First-principles data

MgCd2HgTe4 in I-4 was studied in r2SCAN, where its C44 equals 19.73 GPa, its Voigt-Reuss-Hill Poisson ratio ν_VRH equals 0.343, its longitudinal sound velocity v_l (polycrystalline) equals 3.192 km/s, its S-wave velocity of the polycrystalline material equals 1.560 km/s and its Debye temperature derived from elastic moduli equals 159.8 K.
Experiment gives SnSe0.75S0.25 (alloy, Pnma) a band gap of 0.94 eV (300 K). Within rev-vdW-DF2, ordered SnSe₀.₇₅S₀.₂₅ in Cm is found to have a calculated band gap E_g of 0.34 eV.
Within SCAN+rVV10, a neutral Ge vacancy in CuCrGeS4 in C2/m (28-atom cell) (remark: doubtful: the moment doesn't fit the electron count, so bands are partly filled on this k-mesh) is found to have a cell spin magnetic moment of 1.028 μ_B and a highest spin moment of any atom of 2.698 μ_B.
Ga₃Al₂N₄P in Cm was studied in r2SCAN, where its a-axis length equals 10.86 Å, its b lattice parameter equals 3.284 Å and its c equals 8.047 Å.
Ta2Nb2MoSe10 in R3m was studied in HSE06+D3(BJ), where its density of states N(E) averaged over approximately E_F ± 0.4 eV equals 0.476 states/eV per atom.
Sb_S (next to 5 Cd and 1 Sn) in Cd₃SnS₄ in P4/mmm (1 in 16) was studied in r2SCAN, where its substitutional energy equals 1.90 eV.
CuInGeSe4 in C2 was studied in PBEsol, where its mean atomic volume equals 24.9 Å³/atom.
Within r2SCAN+D3(BJ), Ge_N (site 1 of 2) in AgC₄N₃ in Ima2 (1 in 12) is found to have an a-axis length of 8.583 Å, a c of 5.864 Å, an average nearest-neighbor distance at the doped site of 1.744 Å and a volumetric strain based on volume per atom of 3.111 %.
Au_Cr in Cu3Au-type CrPt₃ (12.5% Au) was studied in PBEsol+DMFT, where its maximum dynamically screened moment of a d shell in the paramagnetic state equals 3.545 μ_B and its largest instantaneous d-shell magnetic moment equals 3.783 μ_B.
Fe₃NiB₂ in Fmm2 was studied in r2SCAN+rVV10, where its density of states N(E) averaged over approximately E_F ± 0.4 eV equals 0.434 states/eV per atom, its DOS spin polarization near E_F equals -38.19 % and its highest spin moment of any atom equals 2.510 μ_B.
Within PBEsol, Eu substituting for Sr in Sr2Mg5In3 in C222 (1 in 6) is found to have a substitutional energy of 0.02 eV.
Within r2SCAN, Bi_Ge in La₃PdGa₃Ge₂ in P6̄2m (16.7% Bi) is found to have an a-axis length of 7.409 Å, a c of 4.433 Å, a ⟨d⟩ from the doped site to its 9 NNs of 3.212 Å and a volumetric strain based on volume per atom of 2.745 %.
Within PBEsol, As substituting for O (site 1 of 4) in SrAl4O7 in C2/c (1 in 28) is found to have a substitutional energy of 7.54 eV.
Within HSE06, a neutral Cd interstitial in CdSnS2 in P4/mmm (32-atom cell) is found to have a density of states N(E) averaged over approximately E_F ± 0.4 eV of 0.174 states/eV per atom.
A (001) slab of RuFeIr₃ (about 10 Å thick (on the ordered crystal's own axes), with Pd for the outermost Ir) was studied in r2SCAN (remark: doubtful), where its WF equals 4.97 eV.
Within r2SCAN+rVV10, the (100) surface of VFePtPd in I-4m2 (3.8 Å film) (remark: doubtful: it includes the strain energy of another functional's geometry) is found to have a γ_surf of 2.66 J/m^2.